## HfO6PbSc2 [R-3, no. 148], under an applied pressure of 3 GPa
GGA-PBE results
volume: 14.1 Å³ per atom

## 2H-GaP, (0001) in-plane biaxial strain of +2%
PBE+D2 results
volume: 20.5 Å³ per atom
measured: unstrained GaP (F-43m): volume = 20.24 Å³/atom (diffraction)

## In2PAs [P3m1]
GGA-PBEsol results
volume: 26.7 Å³ per atom

## Ag7Li [Fm-3m, no. 225], -0.8% strain applied along the [110] axis
PET-OMAD-S (machine-learned potential) results
volume: 16.3 Å³ per atom

## PtSiTi [Pnma, no. 62]
SevenNet-l3i5 (machine-learned potential) results
volume: 15.0 Å³ per atom

## tetragonal PtS, (100) in-plane biaxial strain of +3%
GGA-PBEsol results
volume: 18.9 Å³ per atom
measured: unstrained PtS (P42/mmc): volume = 18.36 Å³/atom (diffraction)

## AgZr [Pm-3m, no. 221]
LDA results
volume: 19.0 Å³ per atom
measured: AgZr (P4/nmm): volume = 19.85 Å³/atom (diffraction)

## MoNbS3Se [P3m1, no. 156]
rev-vdW-DF2 results
volume: 19.1 Å³ per atom

## CoGeMnSi [P2_1, no. 4], (001) in-plane biaxial strain of +2%
GGA-PBEsol results
volume: 11.9 Å³ per atom

## tetragonal CsI3Sn
PET-OMat-S+D3(BJ) (machine-learned potential) results
volume: 46.4 Å³ per atom
measured: CsI3Sn (Pnma): volume = 43.59 Å³/atom (300 K, diffraction)

## INa [Fm-3m, no. 225]
MS2 results
volume: 33.5 Å³ per atom
measured: volume = 33.90 Å³/atom (diffraction)

## Si7C [P-43m]
GGA-PBEsol results
volume: 17.2 Å³ per atom

## CdO7Zn6 [C2/m, no. 12]
GGA-PBE results
volume: 10.7 Å³ per atom

## Ba3O9Ti2Zr [Pmm2, no. 25], -2% strain applied along the [001] axis
rigid-ion Morse (force field) results
remark: doubtful
volume: 13.4 Å³ per atom

## Sn2SeTe [Amm2], +1.5% biaxial strain in the (001) plane
PBE+rVV10L results
volume: 30.0 Å³ per atom

## AsIn2Sb [P-4m2, no. 115], (001) in-plane biaxial strain of +1%
PET-OMAD-S (machine-learned potential) results
volume: 31.6 Å³ per atom

## low quartz (O2Si)
non-SCC DFTB (tight binding) results
volume: 12.3 Å³ per atom
measured: volume = 12.57 Å³/atom (diffraction)

## omega-Mo
spline MEAM (force field) results
volume: 16.0 Å³ per atom
measured: Mo (Im-3m): volume = 15.59 Å³/atom (diffraction)

## NiO6RbV [Imma, no. 74]
PET-OMat-S (machine-learned potential) results
volume: 13.3 Å³ per atom

## C5MoNb2Ta2 [R-3m, no. 166]
GGA-PBE results
volume: 11.1 Å³ per atom

## LiBiO3 [R-3c], -2% biaxial strain in the (0001) plane
GGA-PBE results
volume: 12.1 Å³ per atom

## AgNa2Sn [P6_3/mmc, no. 194], +1.5% strain applied along the [0001] axis
PBE+D3(BJ) results
remark: doubtful: the cell isn't fully relaxed
volume: 25.6 Å³ per atom

## Ba2Hf3O9Sr [Pmm2, no. 25]
GGA-PBEsol results
volume: 14.2 Å³ per atom

## berndtite (S2Sn) [P-3m1, no. 164], under an applied pressure of 6 GPa
PET-MAD-S 1.6+D3(BJ) (machine-learned potential) results
volume: 20.3 Å³ per atom